crystal; space group; system; functional; remark; volume [Å³ per atom]; experiment
Mn2Ga2AlIn; Cm; -; DFT-r2SCAN; doubtful; 17.7; -
Ti2Ir6B; Fm-3m; -; DFT-r2SCAN; -; 13.8; -
ScPd2Sb; Fm-3m; -; DFT-HSE06; -; 17.6; -
Al₂In₂P₃Sb; R3m; -; GFN1-xTB (tight binding); -; 24.2; -
R-phase NiTi; P3̄; -; DFT-HSE06; -; 13.4; volume 13.66 Å³/atom (diffraction)
α-cristobalite O₂Si; -; -; DFT-PBEsol; -; 14.6; volume 14.35 Å³/atom (diffraction)
As₄MgSn₂Zn; C2; -; DFT-r2SCAN; -; 26.4; -
MgPdPt₄Sb; P4/mmm; biaxial ε∥ = -1.5%, (001) plane; MACE-MPA-0 (machine-learned potential); -; 17.0; -
HgSe₂; Fm3̄m; -; DFT-PBEsol; -; 24.6; -
Ag₄Cu₃; I4/mmm; -; DFT-PBEsol; -; 14.4; -
As₄GeSnZn₂; I4̄2m; -; MACE-MPA-0 (machine-learned potential); -; 24.8; -
Mo2Ag2CoAl3; P4mm; -; PET-OMat-S (machine-learned potential); -; 15.3; -
F₆FeLi; R3̄; -; MS1; -; 13.4; -
Cu₂Se₄SnZn; Pmn2₁; -; DFT-r2SCAN; -; 23.1; Cu2Se4SnZn (I-42m): volume 22.93 Å³/atom (diffraction)
CoPd₃PtRu₅; Pmm2; -; DFT-r2SCAN; doubtful; 13.9; -
BrH; P6₃/mmc; -; r2SCAN+D3(BJ); -; 17.4; BrH (Cmc21): volume 23.36 Å³/atom (diffraction)